Computed values

compound, space group, case, theory, volume [Å³/atom], lab value
cubic PbZrO₃, "Pm3̄m, no. 221", -, SevenNet-l3i5 (machine-learned potential), 14.9, "PbZrO3 (Pbam): volume = 14.27 Å³/atom (100 K, diffraction)"
tetragonal Ta₂WRu₉, "P4/mmm, no. 123", "(001) biaxial strain, ε = -1%", PBEsol, 14.0, -
AlAs, -, -, PBE+D3(BJ), 22.9, volume = 22.67 Å³/atom (diffraction)
trigonal Cs₂TiF₆, "P3̄m1, no. 164", "(0001) biaxial strain, ε = +0.75%", PET-OMat-S+D3(BJ) (machine-learned potential), 19.0, "unstrained Cs2TiF6 (P-3m1): volume = 18.59 Å³/atom (295 K, diffraction)"
4H-SiC, "P6₃mc, no. 186", "(101̄0) biaxial strain, ε = +0.5%", PBE+D3(BJ), 10.5, unstrained SiC (R3m): volume = 10.33 Å³/atom (diffraction)
orthorhombic Cs₂AgTaS₄, "Fddd, no. 70", -, PBEsol, 31.2, volume = 32.40 Å³/atom (diffraction)
rhombohedral LiCuCl₂, "R3̄m, no. 166", at 6 GPa, PW91, 15.3, -
orthorhombic Ba₂ScNbO₆, "Pmm2, no. 25", "(010) biaxial strain, ε = +2.4%", CHGNet 0.3.0 (machine-learned potential), 15.0, -